Computed values

crystal & symmetry & case & functional & result & expt. \\
\hline
Co4NiPt4 & C2/m & (001) surface & r²SCAN & WF 5.0 eV & - \\
SbAs$_{3}$ & Cm, no. 8 & - & r2SCAN+rVV10 & mean atomic volume 26 Å³ per atom & - \\
YIn$_{5}$(BO$_{3}$)$_{6}$ & P$\bar{3}$, no. 147 & - & r²SCAN & magnetic moment 0.0 μ_B/atom & - \\
Gd2Lu2ScH5O5 & I-4m2 & - & r2SCAN+U ΔSCF, scaled to measurement & estimated E$_{abs}$ (Ce³⁺, lowest 4f→5d) 1.93 eV & - \\
Mn$_{3}$Fe$_{3}$As$_{2}$S & P$\bar{6}$2m, no. 189 & - & r²SCAN & magnetic moment 0.0 μ_B/atom & - \\
Y$_{4}$BiS$_{2}$ & Cmcm, no. 63 & - & r2SCAN+rVV10 & density 5.97 g/cc; energy above the convex hull of competing phases 4 meV/atom; atomisation energy per atom 5.38 eV per atom; density of states at the Fermi level 0.31 per eV per atom & - \\
MgSc$_{2}$Te$_{4}$ & R$\bar{3}$m, no. 166 & - & r2SCAN+rVV10 & calculated lowest direct bandgap 1.76 eV & - \\
CoNi$_{2}$Cu$_{4}$ & I4/mmm, no. 139 & - & r²SCAN & G 73 GPa; Young modulus 193 GPa & - \\
bismuth oxyselenide (Bi$_{2}$O$_{2}$Se) & I4/mmm, no. 139 & - & r²SCAN & magnetic moment 0.0 μ_B/atom & - \\
Bi$_{2}$CdZnO$_{4}$BrCl & Pm, no. 6 & - & r2SCAN+rVV10 & G 21 GPa; Young modulus 55 GPa & - \\
La$_{3}$Lu$_{3}$MoSb$_{2}$ & P$\bar{6}$2m, no. 189 & (10$\bar{1}$0) facet & r²SCAN & WF 2.8 eV & - \\
Ag$_{3}$InF$_{6}$ & P4$_{2}$/mcm, no. 132 & - & r2SCAN+rVV10 & vertical energy gap from the conduction band edge to the next band up 3.15 eV; smallest separation ΔE$_{min}$ to the next band for near-edge hole states 0.00 eV; effective hole mass m$_{h}$* along the direction of smallest mass 2.25 m_0; splitting between the spin-up and spin-down valence band maxima 0.00 eV; separation ΔE between the top valence band and the next lower band at the hole band edge 0.03 eV & - \\
Nb$_{5}$SbSe$_{3}$ & Cm, no. 8 & - & HSE & calculated band gap 0.0 eV & - \\
GaAlSi2Se2 & R-3m & - & HSE & calculated band gap 1.7 eV & - \\
Bi$_{6}$O$_{8}$Se & P4/mmm, no. 123 & - & HSE & calculated lowest direct bandgap 1.46 eV & - \\
vanadium(V) oxide (V$_{2}$O$_{5}$) & C2/m, no. 12 & - & r2SCAN+U+rVV10 & G 59 GPa; Young modulus 148 GPa & - \\
KAlGeO4 & P21 & (001) surface & r²SCAN & surface energy 0.5 J m⁻² & - \\
Zr$_{2}$Fe$_{3}$Ni & R$\bar{3}$m, no. 166 & (10$\bar{1}$1) facet & r²SCAN & surface energy 2.4 J m⁻² & - \\
Tm$_{5}$Ru$_{2}$ & C2/c, no. 15 & (111) facet & r²SCAN & WF 2.8 eV & - \\
NbRuGe & Pnma, no. 62 & neutral vacancy on the Ru sublattice, ruthenium-rich environment & r²SCAN & E$_{f}$ 1.2 eV & - \\
CuNi$_{2}$Se$_{6}$ & P2$_{1}$/c, no. 14 & - & r²SCAN & density 6.53 g/cc; energy above the convex hull of competing phases 6 meV/atom; atomisation energy per atom 3.41 eV per atom; density of states at the Fermi level 0.40 per eV per atom & - \\
NaCa$_{2}$NiCl$_{3}$ & P4/mmm, no. 123 & - & r2SCAN+rVV10 & E$_{f}$ -1.5 eV per atom & - \\
Mg$_{3}$ZnSc$_{8}$Se$_{16}$ & P$\bar{4}$m2, no. 115 & - & r²SCAN & ionisation energy of a hydrogen-like donor 30.2 meV; effective Bohr radius of a hydrogenic donor 15.8 angstrom; static relative permittivity ε$_{r}$ screening a point charge 15.0 & - \\
PbO & P63mc & - & HSE & calculated band gap 2.3 eV & PbO (tetragonal alpha-PbO, P4/nmm): band gap 1.9 eV (optical measurement) \\
Ta$_{4}$SbS & P4mm, no. 99 & - & r²SCAN & mean atomic volume 18 Å³ per atom & - \\
Mg$_{8}$Ga$_{11}$Sn$_{8}$As$_{27}$ & I$\bar{4}$, no. 82 & - & r²SCAN & bulk modulus 59 GPa & - \\
CsY16Ni14Bi14Te4 & Pm & - & r2SCAN+rVV10 & E$_{f}$ -0.9 eV per atom & - \\
PbTi(BO$_{3}$)$_{2}$ & R$\bar{3}$, no. 148 & - & HSEsol & calculated lowest direct bandgap 4.13 eV; calculated band gap in the presence of spin-orbit coupling 3.93 eV; density 5.56 g/cc; energy above the convex hull of competing phases 40 meV/atom & - \\
LiZn$_{3}$S$_{3}$Cl & Pmn2$_{1}$, no. 31 & - & r2SCAN+rVV10 & weighted surface energy of the Wulff shape 0.51 J m⁻²; proportion of the equilibrium particle surface occupied by the dominant facet type 46 %; equilibrium morphology flatness 1.75 & - \\
ZFO (ZnFe$_{2}$O$_{4}$) & R$\bar{3}$, no. 148 & - & r2SCAN+U & calculated lowest direct bandgap 3.32 eV & ZnFe2O4 (spinel, Fd-3m): smallest direct gap 2.33 eV (ceramic, optical, partially inverted spinel, diffuse reflectance) \\
15R-silicon carbide & - & - & r²SCAN & G 202 GPa; Young modulus 469 GPa & Young's modulus 442 GPa (15R, single crystal, 298 K, nanoindentation, Lely platelet); SiC (α, P63mc): shear modulus 191 GPa (polycrystal, dynamic resonance) \\
Th$_{3}$Pt$_{4}$ & R$\bar{3}$, no. 148 & (4$\bar{3}$$\bar{1}$1) facet & r²SCAN & WF 3.4 eV & - \\